Simulation summary

We ran r²SCAN, at 300 K with vibrations on rock-salt BaO (Fm-3m) and found that its atomic volume is 21.6 Å^3/atom.
When VCo3 (P6_3/mmc, #194) is calculated with vdW-DF-cx, the atomic volume is 10.5 Å^3/atom. Experiment gives VCo3 (P6/mmm) a volume of 11.21 Å³/atom (diffraction).
We ran revTPSS on SrAl2O4 (P2_1, #4) and found that its lattice parameter a is 5.178 angstrom, its b lattice parameter is 8.837 angstrom, its c lattice constant is 8.478 angstrom and its β is 93.46 deg. In the lab, SrAl2O4 (P21) shows a = 8.444, b = 8.822, c = 5.16 Å (298 K, powder diffraction, on the paper's own axes).
We ran revPBE on rock-salt TmTe (4f states included as valence states) and found that its lattice parameter a is 6.369 angstrom. As measured, it has a = 6.354 Å (rocksalt).
We ran vdW-DF2 on mullite-type Bi2Ga4O9 and found that its lattice parameter a is 8.176 angstrom, its b lattice parameter is 8.622 angstrom and its c lattice constant is 6.106 angstrom. As measured, it has a = 7.848, b = 8.23, c = 5.875 Å (293 K, diffraction, on the paper's own axes).
We ran PBE0 on Ba3Er2P4S16 (Pbcn, #60) and found that its lattice parameter a is 19.294 angstrom, its b lattice parameter is 10.359 angstrom and its c lattice constant is 12.674 angstrom. Measurements on Ba3Er2P4S16 (Pbcn) find a = 19.078, b = 10.241, c = 12.568 Å (293 K, diffraction, on the paper's own axes).
We ran SCAN on skutterudite CeOs4P12 and found that its bulk modulus K is 194 GPa. Experimentally, it has a bulk modulus of 150 GPa (filled skutterudite, LaFe4P12 type, x-ray diffraction).
When CsOs2O6 (Fd-3m) is calculated with BLYP, the longitudinal elastic wave velocity is 5.65 km/s, the transverse acoustic velocity is 3.31 km/s and the characteristic Debye temperature Θ is 438 K. In experiments on it, the Debye temperature is 232 K (β-pyrochlore).